Simulation summary

PtO2 (Pa-3); r2SCAN+rVV10; energy of formation: -0.63 eV/atom; vs experiment: PtO2 (phase not stated): formation enthalpy = -134 kJ/mol (298 K)
MgSn2P2 (R-3m); rev-vdW-DF2; volume: 22.8 Å³/atom
RbBF4 (I41/amd); HSE06; theoretical least direct gap: 10.22 eV
Nb2Gd3N6 (I4/mmm); r2SCAN; shear modulus: 82.6 GPa; Young's modulus: 215 GPa
MnK2P (P4/nmm); r2SCAN; largest atomic moment: 3.77 μB; magnetisation: 0.00 T; size of the spin polarisation at Fermi level: 0.0 %; lead of parallel spins over the best other order: -404 meV per magnetic atom
LiI (I-43m); PBE; theoretical band gap: 4.43 eV; vs experiment: LiI (rock salt, Fm-3m): band gap = 6.1 eV (mostly low-temperature values)
CsBrO3 (R3m); r2SCAN0; theoretical least direct gap: 6.85 eV; density: 4.36 g/cm³; energy above competing phases: 230 meV/atom
Fe2Co2As3S5 (P1); r2SCAN; volume: 14.3 Å³/atom
AcOBr (P4/nmm); r2SCAN+D4; density: 7.79 g/cm³; energy above competing phases: -209 meV/atom; vs experiment: density = 7.89 g/cm³ (tetragonal)
Sn2InKS6 (Cm); DD-r2SCANH with spin-orbit coupling; excess of the least direct gap over the band gap by DD-r2SCANH: 0.22 eV
NaCl-type SnS; PBE; density: 5.01 g/cm³; energy above competing phases: 44 meV/atom; cohesive energy: 3.53 eV/atom; states at Fermi level: 0.01 per eV per atom; vs experiment: SnS (Pnma): cohesive energy = 682 kJ/mol, or 3.53 eV per atom (heats of formation); SnS (herzenbergite, Pnma): density = 5.22 g/cm³
TaSrTlO4 (Cmcm); HSE06; net moment: 0.00 μB/atom
CdBiO2I (Amm2); r2SCAN+rVV10; theoretical least direct gap: 2.32 eV; vs experiment: CdBiO2I (alloy, I4/mmm): band gap = 2.52 eV (nanostructure, optical absorption edge)
LiK2AsS4 (I-42m); HSE06; theoretical band gap: 3.20 eV
KMn2AsS (Pnma); r2SCAN; largest atomic moment: 4.12 μB; magnetisation: 0.00 T; lead of parallel spins over the best other order: -247 meV per magnetic atom
MnCuTeI (I212121); r2SCAN; energy of formation: -0.37 eV/atom
Lu3Mg2CrS8 (R-3m); r2SCAN; largest atomic moment: 2.84 μB; magnetisation: 0.00 T; lead of parallel spins over the best other order: -5 meV per magnetic atom
Fe2CoK2O6 (C222); r2SCAN+U; density: 3.04 g/cm³
Sn2AuBaGe (I4mm); PBE; volume: 27.2 Å³/atom
zinc-blende InAs (F-43m); r2SCAN; net moment: 0.00 μB/atom
IrBa (P4/mmm); r2SCAN (remark: the magnetic order is undecided); largest atomic moment: 0.59 μB; magnetisation: 0.12 T; size of the spin polarisation at Fermi level: 66 %; lead of parallel spins over the best other order: 2.5 meV per magnetic atom
ZrH2P2O6 (P-3m1); r2SCAN+rVV10; net moment: 0.00 μB/atom
AcSrNI2 (C2/m); r2SCAN+rVV10; energy of formation: -1.70 eV/atom
RhFeTe (F-43m); r2SCAN; density: 8.45 g/cm³; energy above competing phases: 206 meV/atom; cohesive energy: 4.25 eV/atom
rocksalt CsF; r2SCAN; density: 4.64 g/cm³; cohesive energy: 3.64 eV/atom; vs experiment: density = 4.64 g/cm³ (single crystal), cohesive energy = 171.5 kcal/mol
CoSbS (P213); PBE; shear modulus: 84 GPa; Young's modulus: 202 GPa
Pt4GdSi2 (Cmmm); PBE; volume: 17.0 Å³/atom
Hf4Ta2O13 (Ima2); r2SCAN; net moment: 0.00 μB/atom
KGe2I5 (I4/mcm); r2SCAN+rVV10; net moment: 0.00 μB/atom
TaAgF6 (R-3); r2SCAN+U; volume: 16.2 Å³/atom; vs experiment: TaAgF6 (P42/mcm): volume = 14.98 Å³/atom (diffraction)
PaCs2F7 (Pmmn); HSE06; theoretical least direct gap: 6.82 eV
Fe2CaGe2 (C2/m); PBE; largest atomic moment: 1.81 μB; magnetisation: 0.00 T; size of the spin polarisation at Fermi level: 0.0 %; lead of parallel spins over the best other order: -14 meV per magnetic atom